Calculated properties

| Compound | Symmetry | Case | Theory | Remark | Result | experimental value |
|---|---|---|---|---|---|---|
| orthorhombic yttrium oxide fluoride (YOF) | Pnma | - | DFT (r2SCAN) | - | ΔHf -4.20 eV/atom | YOF (R-3m): formation enthalpy = -1235 kJ/mol (powder, 298 K, oxide melt drop solution calorimetry) |
| Ti3Si0.5As0.5 | P42/n | random alloy | DFT (r2SCAN) | - | site-averaged size of the atomic-sphere spin moment on titanium 0.29 Bohr magnetons | - |
| RbZn2(HPO4)(PO4) | P-1 | interstitial O | hybrid DFT (HSE06) | further charges may be stable | ε(1+/0) − Ev 1.17 eV; Ec − ε(1+/0) 4.79 eV; ε(0/2-) − Ev 3.38 eV; Ec − ε(0/2-) 2.58 eV | - |
| cubic Ni3O4(3 1 1) slab | Fd-3m | top layer 3 O, then O | DFT (r2SCAN) | - | workfunction 5.84 eV | - |
| SrSnSi3O9 | P-6c2 | Al on Si's site | r2SCAN with HSE06 band edges | further charges may be stable | ε(0/1-) − Ev 1.97 eV; Ec − ε(0/1-) 3.76 eV | - |
| InP0.489As0.511 | F-43m | random alloy | r2SCAN+rVV10 | - | ΔHf -0.35 eV/atom | - |
| monoclinic ZrO2 | P21/c | Mg on Zr's site next to N on O's site | hybrid DFT (HSE06) | Mg_Zr–N_O(+5) has rearranged away from the named sites; Mg_Zr–N_O(+5) may not be converged | ε(5+/3+) − Ev 1.10 eV; Ec − ε(5+/3+) 4.11 eV | - |
| orthorhombic CuLaN4Zr2(1 3 0) slab | Cmcm | top layer a half layer of Cu, then LaN | DFT (r2SCAN) | - | surface energy γ 1.15 J/m2 | - |
| Pb0.933Ru0.067Te | Fm-3m | random alloy | hybrid DFT (HSE06) | - | calculated energy band gap 0.74 eV | - |
| CaNiO6Si2 clinopyroxene(1 1 0) slab | - | top layer O, then Ni, from the bulk band edges | r2SCAN+U | - | conduction band minimum below the vacuum level 2.71 eV | - |
| CaNiIn4 | Cmcm | (112) surface, ending in In over Ni | DFT (r2SCAN) | - | mean tensile surface stress (τ11 + τ22)/2 1.0 N/m | - |
| black P | Cmce | interstitial P, in the growth that favours it most | r2SCAN+rVV10 with HSE06 band edges | further charges may be stable | energy of formation for net charge 0 with the electron chemical potential at the VBM 2.23 eV; energy of formation for net charge -1 with the electron chemical potential at the VBM 2.26 eV; energy of formation for net charge -2 with the electron chemical potential at the VBM 3.49 eV | - |